formula & symmetry & case & functional & remark & static ε_r & lab value \\
\hline
InGa3Al2N6 & P-4m2 & - & PBE & - & 10.9 & - \\
cesium strontium vanadium oxide Cs2SrV4O12 & P4/mmm & at 1.5 GPa & PBEsol & - & 7.8 & - \\
AlN (aluminum nitride) & F-43m & - & RPBE+D4 & - & 8.3 & AlN (F-43m): static permittivity 8.07 (film, from the ellipsometric dielectric function) \\
SnS (tin monosulfide) & Pnma & -1.6% biaxial strain in the (010) plane & PBEsol & doubtful & 53.3 & unstrained SnS (orthorhombic, distorted NaCl, Pnma): static permittivity 32 \\
BiScSeTe2 & R3m & - & PBE+D3(BJ) & doubtful & 39.8 & - \\
ordered MgS0.5Se0.5 & P-4m2 & - & PBEsol & - & 7.0 & - \\
Cu3PS4 & Pmn21 & - & PBEsol & doubtful & 11.4 & - \\
high-temperature clinoenstatite (magnesium metasilicate) & C2/c & +1% uniaxial strain along [100] & PBE & - & 7.0 & unstrained MgSiO3 (phase not stated): static permittivity 6 (ceramic, at 1 MHz) \\